{"compound": "LiMn2F7", "space_group": "C2/c, no. 15", "method": "r2SCAN+U", "compression modulus [GPa]": 46}
{"compound": "Al5As3Se3", "space_group": "Pmm2, no. 25", "method": "r2SCAN+rVV10", "theoretical density [g cm⁻³]": 3.79, "energy above the convex hull of competing phases [meV per atom]": 8, "cohesive energy per atom [eV atom⁻¹]": 4.05}
{"compound": "ZnSe2", "space_group": "P-42_1m, no. 113", "method": "r2SCAN+rVV10", "compression modulus [GPa]": 28}
{"compound": "(211)-oriented TaV2 Laves phase surface", "space_group": "Fd-3m, no. 227", "method": "r²SCAN", "E_surf [J m⁻²]": 3.0}
{"compound": "PtAu2", "space_group": "P-3m1", "method": "r²SCAN", "formation enthalpy [eV atom⁻¹]": 0.0}
{"compound": "Ca3Ga3TaSi2O14", "space_group": "P321, no. 150", "method": "r²SCAN", "net magnetization [Bohr magnetons per atom]": 0.0}
{"compound": "HfPdGa2", "space_group": "Cmcm, no. 63", "method": "r²SCAN", "net magnetization [Bohr magnetons per atom]": 0.0}
{"compound": "Sr2MnSn2O8", "space_group": "C2/m, no. 12", "method": "r2SCAN+U", "net magnetization [Bohr magnetons per atom]": 0.0}
{"compound": "MgPt2Ge", "space_group": "Cmcm, no. 63", "system": "start: r²SCAN", "method": "G0W0's levels and their symmetry (from r2SCAN, with HSE06's spin-orbit coupling)", "G0W0 class margin [eV]": 0.53}
{"compound": "ZnAlSbTe", "space_group": "Pmn21", "method": "r2SCAN+rVV10", "theoretical density [g cm⁻³]": 4.95, "energy above the convex hull of competing phases [meV per atom]": 9, "cohesive energy per atom [eV atom⁻¹]": 3.06}
{"compound": "Nb3Mn3C", "space_group": "I4_1md, no. 109", "method": "r²SCAN", "compression modulus [GPa]": 149}
{"compound": "TiPd3Pt4", "space_group": "I4/mmm, no. 139", "method": "LDA", "repulsive spin-fluctuation interaction strength μs": 0.29}
{"compound": "(110)-oriented CaCr4C4 surface", "space_group": "I4/m, no. 87", "method": "r²SCAN", "E_surf [J m⁻²]": 1.8}
{"compound": "(001)-oriented NaTlS3 surface", "space_group": "Cmc2_1, no. 36", "method": "r2SCAN+rVV10", "E_surf [J m⁻²]": 0.3}
{"compound": "Ag2Al2Te3S", "space_group": "C2", "system": "(001) surface", "method": "r2SCAN+rVV10", "E_surf [J m⁻²]": 0.5}
{"compound": "Ti4MoCo", "space_group": "Cmmm, no. 65", "method": "r²SCAN", "formation enthalpy [eV atom⁻¹]": -0.1}
{"compound": "CrTi2O5", "space_group": "P-1, no. 2", "method": "r2SCAN+U", "mean atomic volume [Å³/atom]": 11, "lab value": "CrTi2O5 (C2/c): volume = 10.37 Å³/atom (diffraction)"}
{"compound": "(121)-oriented ScAlO3 perovskite surface", "space_group": "Pnma, no. 62", "method": "r²SCAN", "E_surf [J m⁻²]": 1.7}
{"compound": "Hg2CdTeS2", "space_group": "Cmc2_1, no. 36", "method": "r2SCAN+rVV10", "compression modulus [GPa]": 54}
{"compound": "Ga3SiCN3", "space_group": "Pmn2_1, no. 31", "method": "r²SCAN", "mean atomic volume [Å³/atom]": 11}
{"compound": "RbNa2AuO2", "space_group": "Pnnm, no. 58", "method": "r²SCAN", "theoretical density [g cm⁻³]": 5.33, "energy above the convex hull of competing phases [meV per atom]": -14, "cohesive energy per atom [eV atom⁻¹]": 3.19}
{"compound": "(100)-oriented C4S2F12 surface", "space_group": "P2_1/c, no. 14", "method": "r2SCAN+D4", "E_surf [J m⁻²]": 0.1}
{"compound": "HfRhGa", "space_group": "P-62m, no. 189", "method": "r²SCAN", "formation enthalpy [eV atom⁻¹]": -0.9}
{"compound": "Pr2IrB10", "space_group": "Pbam, no. 55", "method": "HSE06", "remark": "4f levels left out", "computed bandgap energy [eV]": 0.0}
{"compound": "AgPdO2", "space_group": "P2/m", "method": "HSE06 with spin-orbit coupling", "Eg,dir − Eg (HSE06+SOC) [eV]": 0.55, "SOC-induced band gap narrowing (HSE06) [eV]": 0.00}
{"compound": "Tl2MoF5", "space_group": "Pnma", "method": "r2SCAN+U", "theoretical density [g cm⁻³]": 7.05, "energy above the convex hull of competing phases [meV per atom]": -43}
{"compound": "MoSi2-type Ti2Zn", "space_group": "I4/mmm, no. 139", "method": "the RPA on formation and cohesion (on r2SCAN's orbitals)", "cohesive energy E_coh from ACFDT-RPA [eV atom⁻¹]": 3.60}
{"compound": "Fe5(PO4)4", "space_group": "P-1", "system": "double counting: fixed, bands: pbesol, kelvin: 600", "method": "PBEsol+DMFT at 600 K with a fixed double counting, paramagnetic", "band gap of the paramagnetic state from DMFT [eV]": 0.5, "largest long-time local moment (z component, paramagnetic DMFT) [Bohr magnetons]": 4.27, "highest DMFT-calculated instantaneous local moment along the quantization axis [Bohr magnetons]": 4.32}
{"compound": "Zr15VO32", "space_group": "P1, no. 1", "method": "r2SCAN+U", "bipolar splitting energy [eV]": 0.00}
{"compound": "Ca2FeIrO6", "space_group": "P21/c", "method": "r2SCAN+U", "net magnetization [Bohr magnetons per atom]": 0.0}
{"compound": "hexagonal YGaO3", "space_group": "P63cm", "system": "(11-20) surface", "method": "r²SCAN", "E_vac − E_VBM [eV]": 6.1}
{"compound": "Pb4SnSe5", "space_group": "R-3m, no. 166", "method": "HSE06", "computed smallest direct band-gap energy Eg,dir [eV]": 0.47}